MACE-MPA-0 (machine-learned potential) predicts that NbPtS2Se2 (Imm2) (remark: without LO-TO splitting) has a highest zone-center phonon frequency of 352 cm⁻¹. SevenNet-l3i5 (machine-learned potential) predicts that PbSnO2Se (P4/mmm) (remark: without LO-TO splitting) has a highest zone-center phonon frequency of 496 cm⁻¹. PET-OMat-S (machine-learned potential) gives Fe2CoNi (R3m) (remark: without LO-TO splitting) a highest zone-center phonon frequency of 295 cm⁻¹. DFT-PBE gives alpha-LiAlO2 (R-3m) (+1% biaxial strain in the (0001) plane) (remark: without LO-TO splitting) a highest zone-center phonon frequency of 691 cm⁻¹. PET-OMat-S (machine-learned potential) predicts that a sheet of Ga2TeSe (-0.5% biaxial strain in its plane) (remark: without LO-TO splitting) has a highest zone-center phonon frequency of 279 cm⁻¹. When unstrained GaAs (F-43m) is measured, the highest zone-centre phonon is 267.5 cm⁻¹ (zone-centre TO phonon). MACE-MPA-0 (machine-learned potential) predicts that zinc-blende GaAs (F-43m) (-1.5% biaxial strain in the (001) plane) (remark: without LO-TO splitting) has a highest zone-center phonon frequency of 253 cm⁻¹. DFT-PBE predicts that ordered Cd0.5Hg0.5S (P3m1) (remark: without LO-TO splitting) has a highest zone-center phonon frequency of 274 cm⁻¹. WC gives Sr2HfSnO6 (I4/m) (+2% uniaxial strain along [110]) (remark: without LO-TO splitting) a highest zone-center phonon frequency of 791 cm⁻¹. SevenNet-l3i5 (machine-learned potential) gives LaLuY2O6 (I-42m) (remark: without LO-TO splitting) a highest zone-center phonon frequency of 777 cm⁻¹. SevenNet-0 (machine-learned potential) gives CdGeSi2O7 (C2) (remark: without LO-TO splitting) a highest zone-center phonon frequency of 988 cm⁻¹. PET-MAD-S 1.6 (machine-learned potential) gives Cd6S5Se (P3m1) (remark: without LO-TO splitting) a highest zone-center phonon frequency of 298 cm⁻¹. PBE+D3 predicts that Heusler AuCuZn2 (remark: without LO-TO splitting) has a highest zone-center phonon frequency of 163 cm⁻¹. PET-OMat-S (machine-learned potential) predicts that Ba2BiTaS6 (R-3) (remark: without LO-TO splitting) has a highest zone-center phonon frequency of 391 cm⁻¹. MEAM (force field) gives MnFeNi6 (P4/mmm) (remark: without LO-TO splitting) a highest zone-center phonon frequency of 313 cm⁻¹. PET-OMAD-S+D3(BJ) (machine-learned potential) gives SbScSe2Te (R3m) (remark: without LO-TO splitting) a highest zone-center phonon frequency of 265 cm⁻¹. SevenNet-l3i5 (machine-learned potential) gives ordered Ba0.5Sr0.5Zr0.5Ti0.5O3 (I-4) (remark: without LO-TO splitting) a highest zone-center phonon frequency of 777 cm⁻¹.